Benchmark for Tl2CdGeSe4 (I-42m)

Density
- calculated, r2SCAN+rVV10: 7.01 g/cm³
- calculated, r2SCAN meta-GGA: 6.77 g/cm³
- calculated, HSE06 hybrid DFT: 6.678 g/cm³
- calculated, HSEsol: 7.12 g/cm³
- experiment: 6.995 g/cm³ (tetragonal, calculated from X-ray lattice parameters)

Lattice constant a
- calculated, HSE06 hybrid DFT: 8.154 Å
- calculated, r2SCAN meta-GGA: 8.107 Å
- experiment: 8.014 Å (powder X-ray diffraction)

Band gap
- calculated, rMS-RPBEl: 1.00 eV
- calculated, DFT-LDA: 0.22 eV
- calculated, HSEsol: 0.99 eV
- calculated, r2SCAN+rVV10: 0.92 eV
- calculated, r2SCAN-L: 1.00 eV
- calculated, rev-vdW-DF2: 0.61 eV
- calculated, LDA (VWN): 0.62 eV
- calculated, HSE06 hybrid DFT: 1.12 eV
- calculated, sX-LDA: 1.00 eV
- calculated, QSGW: 1.92 eV
- calculated, r2SCAN meta-GGA: 1.04 eV
- calculated, DD-r2SCANH with spin-orbit coupling: 1.21 eV
- calculated, r2SCAN0: 2.14 eV
- calculated, GGA-PBEsol: 0.42 eV
- experiment: 1.52 eV (polycrystal, 300 K, optical absorption)
- experiment: 1.71 eV (tetragonal)